Simulation summary

Q: What does hybrid DFT (HSE06) give for LuCoPO in P4/nmm (+0.75% biaxial strain in the (001) plane)?
A: The magnetic moment is 0.2 μB per atom.

Q: What does DFT (LDA) give for CrMn2Ni in P4/mmm (remark: doubtful)?
A: The magnetic moment is 1.1 μB per atom.

Q: What does LDA+U give for Mn2ScSi2 in I4/mmm, no. 139 (on the lattice of DyMn2Si2)?
A: The magnetic moment is 0.7 μB per atom.

Q: What does LDA+U give for NiRe2O8 in P-3m1 (+3% biaxial strain in the (0001) plane)?
A: The magnetic moment is 0.2 μB per atom.

Task: estimate the DFT-PBEsol result for Pt8CuCo in Cmmm, no. 65.
Answer: magnetic moment 0.3 μB per atom

Task: estimate the DFT (r2SCAN) result for Cu5Co in P4/mmm, no. 123 (+1.5% uniaxial strain along [001]).
Answer: magnetic moment 0.3 μB per atom

Task: estimate the PBEsol+SOC result for MoTi2TaP4 in Pmm2, no. 25.
Answer: magnetic moment 0.1 μB per atom

Task: estimate the hybrid DFT (HSE06) result for Ni4Fe3Ge in P4/mmm, no. 123 (at 8 GPa) (remark: doubtful: the cell isn't fully relaxed).
Answer: magnetic moment 1.6 μB per atom

Q: What does DFT-PBEsol give for CuCo4Y5 in P4/mmm, no. 123?
A: The magnetic moment is 0.1 μB per atom.

Task: estimate the r2SCAN0 result for ilmenite nickel(II) titanate (+4.5% uniaxial strain along [1-100]) (remark: not the ground state).
Answer: magnetic moment 0.4 μB per atom
Measurements on unstrained NiTiO3 (R-3) find a saturation moment per atom of 0.446 μB (in a saturating field, 1.5 K, pulsed-field magnetisation).

Task: estimate the LDA (VWN) result for AlPt2V in Fm-3m, no. 225.
Answer: magnetic moment 0.4 μB per atom

Task: estimate the hybrid DFT (HSE06) result for Pt6AuMn in Fm-3m (remark: not the ground state).
Answer: magnetic moment 0.8 μB per atom

Q: What does DFT-PBEsol give for RbNa2Ce3S6 in C2/m?
A: The magnetic moment is 0.2 μB per atom.

Task: estimate the hybrid DFT (HSE06) result for ScGd3O in Pm-3m, no. 221 (at 1.5 GPa) (remark: not the ground state).
Answer: magnetic moment 4.9 μB per atom

Task: estimate the rVV10 result for VZr2Se3Te3 in P3m1, no. 156.
Answer: magnetic moment 0.1 μB per atom

Q: What does WC give for In2Cu2Co in P3m1, no. 156?
A: The magnetic moment is 0.2 μB per atom.

Task: estimate the WC result for Ni2FeGe in Fm-3m, no. 225.
Answer: magnetic moment 0.8 μB per atom

Q: What does DFT (LDA) give for orthorhombic copper germanate (remark: not the ground state)?
A: The magnetic moment is 0.1 μB per atom.

Q: What does LAK give for FeTiO3 in Amm2, no. 38?
A: The magnetic moment is 0.8 μB per atom.

Q: What does DFT (LDA) give for CoNi3Pt2 in P3m1?
A: The magnetic moment is 0.7 μB per atom.

Q: What does r2SCAN+rVV10 give for ZnCdMnO3 in P-3m1, no. 164 (on the lattice of MgCdZnO3)?
A: The magnetic moment is 0.8 μB per atom.

Task: estimate the hybrid DFT (HSE06) result for L12 Pd3V.
Answer: magnetic moment 0.6 μB per atom

Task: estimate the OFR2 result for ZnMnIn2F6 in Fm-3m, no. 225 (-1% biaxial strain in the (110) plane).
Answer: magnetic moment 0.5 μB per atom

Task: estimate the PBEsol+SOC result for Ba3Cr2S6 in I4/mmm.
Answer: magnetic moment 0.5 μB per atom